[r2SCAN meta-GGA] monoclinic Cd4MgSe2Te3 in Cm, neutral tellurium on the cadmium site (site 4 of 4), 30-atom supercell: theoretical maximum bandgap in the neighbourhood of the Fermi energy = 1.053 eV, theoretical electronic gap between occupied and empty levels = 1.053 eV
[r²SCANh] monoclinic Cr2K2O7 in C2/c, sulfur at the chromium position, substitution level 1/8: theoretical maximum bandgap in the neighbourhood of the Fermi energy = 3.669 eV, theoretical electronic gap between occupied and empty levels = 3.669 eV
[r²SCAN0] orthorhombic ordered InP0.5As0.5 in Pmm2, neutral phosphorus vacancy defect (site 2 of 3), 32-atom supercell: theoretical maximum bandgap in the neighbourhood of the Fermi energy = 0.442 eV, theoretical electronic gap between occupied and empty levels = 0.000 eV
[r2SCAN meta-GGA] orthorhombic Ga3InPSb3 in Amm2, tellurium at the antimony position (next to 3 Ga and 1 In), substitution level 1/12: theoretical maximum bandgap in the neighbourhood of the Fermi energy = 0.232 eV, theoretical electronic gap between occupied and empty levels = 0.000 eV
[r²SCAN+D3(BJ)+SOC] SrCu2GeSe4 in Ama2: theoretical maximum bandgap in the neighbourhood of the Fermi energy = 0.942 eV, theoretical electronic gap between occupied and empty levels = 0.942 eV
[DFT (PBEsol)] cubic Sn6SiO8 in F-43m, rhenium at the tin position, with 16.7% rhenium: theoretical maximum bandgap in the neighbourhood of the Fermi energy = 0.411 eV, theoretical electronic gap between occupied and empty levels = 0.000 eV
[HSE06 hybrid DFT] triclinic Bi2MnTe4 in P-1, titanium at the bismuth position (6-fold site), substitution level 1/8 (remark: not the ground state): theoretical maximum bandgap in the neighbourhood of the Fermi energy = 1.256 eV, theoretical electronic gap between occupied and empty levels = 1.256 eV, total spin moment ms of the cell = 21 μB, largest local magnetic moment (spin contribution) = 4.663 μB [experimental value: undoped Bi2MnTe4 (R-3m): band gap 0.17 eV (single crystal, 30 K, infrared interband onset)]
[GW (G0W0@r²SCAN)] monoclinic Ti2ZrO6 in C2, neutral native zirconium interstitial, 36-atom supercell: theoretical maximum bandgap in the neighbourhood of the Fermi energy = 3.387 eV, theoretical electronic gap between occupied and empty levels = 1.667 eV
[HSE06 hybrid DFT] high-pressure Ama2 LiBH4, neutral lithium vacancy defect, 48-atom supercell (remark: doubtful): theoretical maximum bandgap in the neighbourhood of the Fermi energy = 6.013 eV, total spin moment ms of the cell = 1 μB
[DFT (PBEsol)] tetragonal PtFr2H2 in I4/mmm, cobalt at the platinum position, substitution level 1/5 (remark: doubtful): theoretical maximum bandgap in the neighbourhood of the Fermi energy = 0.440 eV
[PBE0] orthorhombic NbLa3O7 in Cmcm, bismuth at the niobium position, substitution level 1/4: theoretical maximum bandgap in the neighbourhood of the Fermi energy = 4.592 eV, theoretical electronic gap between occupied and empty levels = 4.592 eV [experimental value: undoped NbLa3O7 (phase not stated): band gap 3.9 eV (powder)]
[HSE06 hybrid DFT] CuAsO4 in C2/c: theoretical maximum bandgap in the neighbourhood of the Fermi energy = 2.821 eV, theoretical electronic gap between occupied and empty levels = 2.731 eV
[r²SCAN+rVV10] Y3BiO6 in R-3, La substituting for Y, 1 in 12: theoretical maximum bandgap in the neighbourhood of the Fermi energy = 3.029 eV, theoretical electronic gap between occupied and empty levels = 3.029 eV
[HSE06 hybrid DFT] monoclinic Ga7InP5As3 in Pm: theoretical maximum bandgap in the neighbourhood of the Fermi energy = 1.752 eV, theoretical electronic gap between occupied and empty levels = 1.752 eV
[PBEsol0] IrN2 in P21/c, Al substituting for N (site 1 of 2), 1 in 24 (remark: doubtful: the cell isn't fully relaxed): theoretical maximum bandgap in the neighbourhood of the Fermi energy = 1.370 eV, theoretical electronic gap between occupied and empty levels = 1.370 eV
[HSE06 hybrid DFT] trigonal Zn4CdMg3O8 in P3m1: theoretical maximum bandgap in the neighbourhood of the Fermi energy = 2.145 eV, theoretical electronic gap between occupied and empty levels = 2.145 eV
[HSEsol] tetragonal ordered PbSe0.5Te0.5 in P4/mmm, phosphorus at the selenium position (site 1 of 2), substitution level 1/6: theoretical maximum bandgap in the neighbourhood of the Fermi energy = 0.532 eV, theoretical electronic gap between occupied and empty levels = 0.000 eV [experimental value: undoped PbSe0.5Te0.5 (alloy, Fm-3m): band gap 0.3 eV (300 K, optical gap)]
[M11] hexagonal ZrS2 in P63mc: theoretical maximum bandgap in the neighbourhood of the Fermi energy = 6.402 eV, theoretical electronic gap between occupied and empty levels = 6.402 eV [experimental value: ZrS2 (P-3m1): band gap 1.7 eV]
[HSE06 hybrid DFT] hexagonal LaKO2 in P63/mmc, calcium at the potassium position, substitution level 1/8: theoretical maximum bandgap in the neighbourhood of the Fermi energy = 4.903 eV, theoretical electronic gap between occupied and empty levels = 0.000 eV
[DD-RSH-CAM] monoclinic GaSc3Y2N6 in C2/m, neutral interstitial oxygen atom, 36-atom supercell: theoretical maximum bandgap in the neighbourhood of the Fermi energy = 1.976 eV, theoretical electronic gap between occupied and empty levels = 1.976 eV
[HSE06 hybrid DFT] trigonal HfZnN2 in P3m1, carbon at the nitrogen position (6-fold site), substitution level 1/18: theoretical maximum bandgap in the neighbourhood of the Fermi energy = 2.547 eV, theoretical electronic gap between occupied and empty levels = 0.226 eV, total spin moment ms of the cell = 1 μB, largest local magnetic moment (spin contribution) = 0.276 μB
[DD-RSH-CAM] orthorhombic Ag2O3 in Fdd2: theoretical maximum bandgap in the neighbourhood of the Fermi energy = 2.021 eV, theoretical electronic gap between occupied and empty levels = 2.021 eV
[DD-RSH-CAM] ecandrewsite (TiZnO3), rhenium at the titanium position, substitution level 1/8: theoretical maximum bandgap in the neighbourhood of the Fermi energy = 3.948 eV, theoretical electronic gap between occupied and empty levels = 3.948 eV, total spin moment ms of the cell = 3 μB [experimental value: undoped TiZnO3 (R-3): band gap 3.1 eV]
[WC] monoclinic ordered ZnS0.5Se0.5 in Cm: theoretical maximum bandgap in the neighbourhood of the Fermi energy = 1.651 eV, theoretical electronic gap between occupied and empty levels = 1.651 eV
[HSE06 hybrid DFT] monoclinic Gd2Ge2O7 in C2/m, sulfur at the oxygen position (site 3 of 3), substitution level 1/21: theoretical maximum bandgap in the neighbourhood of the Fermi energy = 4.690 eV, theoretical electronic gap between occupied and empty levels = 4.690 eV, total spin moment ms of the cell = 42 μB, largest local magnetic moment (spin contribution) = 6.931 μB
[HSE06 hybrid DFT] monoclinic ordered Cd0.625Hg0.375Te in Cm, gallium at the mercury position (site 3 of 3), substitution level 1/9 (remark: doubtful): theoretical maximum bandgap in the neighbourhood of the Fermi energy = 0.276 eV
[r2SCAN meta-GGA] monoclinic TaBiBa2O6 in C2/m, cesium at the barium position, substitution level 1/6: theoretical maximum bandgap in the neighbourhood of the Fermi energy = 3.185 eV, theoretical electronic gap between occupied and empty levels = 0.000 eV [experimental value: TaBiBa2O6 (R-3): band gap 3.2 eV (film, 40 nm, optical absorption)]
[DSH] M-type TaGdO4, fluorine at the oxygen position (4-fold site), with 6.25% fluorine: theoretical maximum bandgap in the neighbourhood of the Fermi energy = 5.178 eV, theoretical electronic gap between occupied and empty levels = 1.034 eV, largest local magnetic moment (spin contribution) = 6.986 μB
[HISS] orthorhombic ZnCaBaTe3 in Cmcm, neutral zinc vacancy defect, 36-atom supercell: theoretical maximum bandgap in the neighbourhood of the Fermi energy = 1.466 eV, largest local magnetic moment (spin contribution) = 0.424 μB
[N12-SX] C40 CrSi2, cobalt at the silicon position, substitution level 1/18 (remark: doubtful: the step to a band edge, which was taken from another method's bands, may not hold here): theoretical maximum bandgap in the neighbourhood of the Fermi energy = 0.217 eV, theoretical electronic gap between occupied and empty levels = 0.217 eV [experimental value: undoped CrSi2 (P6222): band gap 0.3 eV (300 K)]
[r2SCAN meta-GGA] tetragonal Zn2GeO4 in I41/amd, bismuth at the germanium position, substitution level 1/4 (remark: doubtful): theoretical maximum bandgap in the neighbourhood of the Fermi energy = 0.581 eV [experimental value: undoped Zn2GeO4 (R-3): band gap 4.68 eV]
[HSE06 hybrid DFT] Al2CO in P-4m2: theoretical maximum bandgap in the neighbourhood of the Fermi energy = 1.947 eV, theoretical electronic gap between occupied and empty levels = 1.947 eV